{"formula": "tetragonal CuScSe2", "sg": "I-42d, No. 122", "xc": "SG4", "remark": "without LO-TO splitting", "maximum zone-center phonon frequency (no LO-TO splitting) [1/cm]": 282}
{"formula": "tetragonal ZrTiTa2Si2", "sg": "P4mm, No. 99", "xc": "PET-MAD-S 1.6 (machine-learned potential)", "volume per atom [Å³/atom]": 17.4}
{"formula": "K2GeMoN4", "sg": "I-4", "xc": "r2SCAN+rVV10", "mh* (harmonic average over directions) [m_e]": 1.399}
{"formula": "BaSnN2", "sg": "I-42d", "xc": "GGA-PBEsol", "mh* (harmonic average over directions) [m_e]": 1.248, "modulus of rigidity (Hill average) [GPa]": 32.38, "VRH-averaged elastic modulus E [GPa]": 86.44, "elastic tensor component C11 [GPa]": 197.2, "elastic tensor component C12 [GPa]": 68.11}
{"formula": "Ge2Si3C2", "sg": "R3m", "case": "at 2 GPa", "xc": "GGA-PBEsol", "remark": "without LO-TO splitting", "maximum zone-center phonon frequency (no LO-TO splitting) [1/cm]": 777}
{"formula": "Cs3RbN6I2", "sg": "P4", "xc": "r²SCAN", "remark": "doubtful", "electron band mass [m_e]": 0.70}
{"formula": "quartz-type GeO2", "case": "uniaxial strain ε = -1.6% along [1-100]", "observed": "unstrained GeO2 (P3221): volume = 13.53 Å³/atom (diffraction)", "xc": "rigid-ion Morse (force field)", "volume per atom [Å³/atom]": 16.3}
{"formula": "NSe", "sg": "C2/c", "xc": "r2SCAN+D3(BJ)", "softest optical mode frequency at q = 0 (negative if unstable) [1/cm]": 37.23}
{"formula": "trigonal CaAg2Se2", "sg": "P-3m1, No. 164", "xc": "PBEsol+D3(BJ)", "mh* (harmonic average over directions) [m_e]": 0.245}
{"formula": "tetragonal BaZrO3", "sg": "I4/mcm, No. 140", "case": "-1.5% equibiaxial strain in (001)", "xc": "PET-OMat-S+D3(BJ) (machine-learned potential)", "E_strain [meV per atom]": 5.995, "half-trace of the in-plane stress tensor (compression negative) [GPa]": -4.339}
{"formula": "orthorhombic Hf4N4At3Br", "sg": "Fmm2, No. 42", "xc": "r2SCAN+D3(BJ)", "electron band mass [m_e]": 0.43}
{"formula": "half-Heusler TaRuSb", "case": "uniaxial strain ε = +3.6% along [001]", "xc": "DFT-LDA", "calculated lowest direct bandgap [eV]": 1.668}
{"formula": "hexagonal MgGa2", "sg": "P6/mmm, No. 191", "observed": "MgGa2 (P63/mmc): volume = 19.01 Å³/atom (diffraction)", "xc": "BLYP", "volume per atom [Å³/atom]": 20.9}
{"formula": "monoclinic LaLu3N2Se2F2", "sg": "Cm, No. 8", "xc": "HSE12", "calculated band gap Eg [eV]": 2.80}
{"formula": "rhombohedral NiAu5Sn6", "sg": "R-3, No. 148", "xc": "PET-OMat-S (machine-learned potential)", "formation energy from the elements [eV per atom]": -0.19}
{"formula": "monoclinic Cs2CaCd2Te4", "sg": "C2/m, No. 12", "xc": "MACE-MPA-0 (machine-learned potential)", "softest optical mode frequency at q = 0 (negative if unstable) [1/cm]": 32.93}
{"formula": "rhombohedral Mg2CdZnO4", "sg": "R3m, No. 160", "xc": "MACE-MPA-0 (machine-learned potential)", "formation energy from the elements [eV per atom]": -2.03}
{"formula": "tetragonal V4PdSi5", "sg": "P4/mmm, No. 123", "xc": "HSE", "volume per atom [Å³/atom]": 13.0}
{"formula": "Cd2Be3S3Se2", "sg": "Imm2", "xc": "HSEsol", "calculated lowest direct bandgap [eV]": 2.766}
{"formula": "orthorhombic Y4AsBiSb2", "sg": "Cmmm, No. 65", "xc": "HSE", "volume per atom [Å³/atom]": 28.7}
{"formula": "tetragonal InGaN2", "sg": "P-4m2, No. 115", "case": "(100) plane strained biaxially by +2%, remaining dimensions unchanged", "observed": "In0.5Ga0.5N (alloy, wurtzite, P63mc): band gap = 1.75 eV (film, 295 K, optical absorption)", "xc": "HSE", "calculated lowest direct bandgap [eV]": 1.107}
{"formula": "orthorhombic ZnCdSe2", "sg": "Cmmm, No. 65", "xc": "r2SCAN0", "mixing enthalpy with respect to P42/mnm CdSe and P42/mnm ZnSe [meV per atom]": 9.835}
{"formula": "tetragonal SrPdAl3", "sg": "I4mm, No. 107", "xc": "PET-OMat-S (machine-learned potential)", "compression modulus [GPa]": 67}
{"formula": "tetragonal CsMg4PAs2", "sg": "P4/mmm, No. 123", "xc": "GGA-PBEsol", "remark": "without LO-TO splitting", "maximum zone-center phonon frequency (no LO-TO splitting) [1/cm]": 318}
{"formula": "cubic NiPt3Si8", "sg": "Pm-3m, No. 221", "xc": "PET-OMAD-S (machine-learned potential)", "modulus of rigidity (Hill average) [GPa]": 25.53, "VRH-averaged elastic modulus E [GPa]": 72.51, "maximum phonon frequency at Γ (simulation cell) [1/cm]": 386.8, "mixing enthalpy with respect to Fm-3m NiSi2 and Fm-3m PtSi2 [meV per atom]": 11.29, "ν (Hill average)": 0.420, "longitudinal wave velocity of the polycrystalline aggregate [km s⁻¹]": 4.838}
{"formula": "monoclinic Ru3Cu2Al5", "sg": "P2/m, No. 10", "xc": "r²SCAN", "ρ [g/cm^3]": 7.149, "mean nearest-neighbor separation [Å]": 2.546, "a-axis length [Å]": 6.489, "lattice constant b [Å]": 3.049, "unit cell dimension c [Å]": 6.643, "β angle of the conventional unit cell [degrees]": 92.54}
{"formula": "tetragonal CuAlSnS4", "sg": "I-4, No. 82", "xc": "r²SCAN", "formation energy from the elements [eV per atom]": -0.76}
{"formula": "monoclinic YSc3O8", "sg": "Cm, No. 8", "case": "-1.6% equibiaxial strain in (010)", "xc": "HSE", "calculated band gap Eg [eV]": 5.40}
{"formula": "NaBiOTe", "sg": "P4/nmm", "xc": "MACE-MPA-0 (machine-learned potential)", "formation energy from the elements [eV per atom]": -0.86}
{"formula": "tetragonal SrTiSb", "sg": "I4/mmm, No. 139", "xc": "r²SCAN", "remark": "without LO-TO splitting", "maximum zone-center phonon frequency (no LO-TO splitting) [1/cm]": 219}
{"formula": "Fe5S4", "sg": "I4/m", "xc": "HSE", "maximum local spin moment [μB]": 3.409}
{"formula": "Zn2SiO4-II", "observed": "Zn2SiO4 (willemite, R-3): band gap = 5.4 eV", "xc": "r2SCAN+D3(BJ)-ATM", "calculated band gap Eg [eV]": 3.44}